DFT results

Formula  Symmetry  System  Method  Remark  Theoretical band gap [eV]  experiment
TiSnS2Se2  P2/m  -2% biaxial strain in the (100) plane  PBE+D3(BJ)  -  0.00  -
Sr2MgTeO6  C2/m  -  PBE0@PBE  -  5.14  -
wurtzite CuCl  -  -  DFT (PBEsol)  -  0.56  CuCl (F-43m): band gap = 3.4 eV (0 K)
Ga2TeSe  Fmmm  -  DFT (PBE)  doubtful: the gap is so narrow that the bands may be crossed or inverted  0.05  GaTe0.5Se0.5 (alloy, monoclinic, C2/m): band gap = 1.8 eV (nanostructure, photoluminescence)